DFT results

compound & space group & case & theory & remark & vacuum work function [eV] & experiment \\
\hline
orthorhombic SnTi$_2$Zn & Pmmm & (110) slab, 9.5 Å thick layer & r²SCAN & - & 4.24 & - \\
Sb2STe2 & R3m & sheet, 3 layers & PBE+D3(BJ) & doubtful & 5.67 & Sb2STe2 (R-3m): work function = 5 eV (single crystal, (0001) face, two-photon photoemission) \\
RuIrSi4 & R-3m & (11-20) surface, 7.6 Å film & GGA-PBEsol & - & 4.89 & - \\
Hf$_2$S$_{10}$Zr$_3$ & - & chlorine-for-sulfur substitution (site 2 of 5) in a sheet, site fraction 1/20 & r²SCAN & - & 5.10 & - \\
tetragonal Al$_2$Ru & I4/mmm & (110) slab, 4.5 Å thick layer & DFT-LDA & - & 4.56 & - \\
orthorhombic CoMoSi & Pnma & (001) slab, 10.4 Å thick layer & revPBE & - & 4.29 & - \\
monoclinic Ge$_2$NbSi$_2$Ti & C2 & (100) slab, 4.3 Å thick layer & GGA-PBE & - & 4.32 & - \\
CsCl-type CoFe & - & (110) slab, 4.0 Å thick layer & DFT-LDA & - & 4.49 & - \\
orthorhombic GePt$_2$Si & Pmc2$_1$ & (010) slab, 12.2 Å thick layer & GGA-PBE & - & 4.63 & - \\
hexagonal MgTlY & P-62m & (10-10) slab, 6.5 Å thick layer & GGA-PBE & - & 3.22 & - \\
vulcanite (CuTe) & Pmmn & two-dimensional structure, 1L & DFT-LDA & - & 4.57 & - \\
CaAu2Cd & Fm-3m & (110) surface, 9.7 Å film & r²SCAN & - & 3.40 & - \\
Pb3S2Se & Immm & (001) surface, 19.0 Å film & GGA-PBEsol & - & 4.20 & - \\
In2NSb & R3m & (11-20) surface, 5.8 Å film & GGA-PBEsol & - & 4.48 & - \\
FeCoNi & Imm2 & (010) surface, 5.2 Å film & DFT-LDA & - & 5.11 & - \\
monoclinic InNb$_2$S$_4$ScSe$_4$ & Cm & two-dimensional structure, 1L & vdW-DF-cx & doubtful & 5.47 & - \\
orthorhombic CGe$_3$Pb$_2$SiSn & Amm2 & (010) slab, 20.7 Å thick layer & r²SCAN & - & 4.54 & - \\
cubic Al$_3$Rh & Pm-3m & (111) slab, 6.7 Å thick layer & WC & - & 4.45 & - \\
monoclinic S$_5$Ta$_3$Te & Cm & two-dimensional structure, 1L & PBE+D3(BJ) & doubtful & 5.25 & - \\
LiMnAs & P4/nmm & (100) surface, 7.6 Å film & GGA-PBEsol & not the ground state & 3.35 & - \\
Ti2Cu & I4/mmm & (001) surface, 10.6 Å film & GGA-PBEsol & - & 4.07 & - \\
rhombohedral AuCoSi$_4$ & R-3m & (11-20) slab, 5.9 Å thick layer & DFT-LDA & - & 5.05 & - \\
hexagonal close-packed Ge & - & (0001) slab, 5.0 Å thick layer & PW91 & - & 4.51 & Ge (Fd-3m): work function = 5.02 eV (photoemission) \\
Sn4As3 & R-3m & (10-11) surface, 7.0 Å film & r²SCAN & - & 4.44 & - \\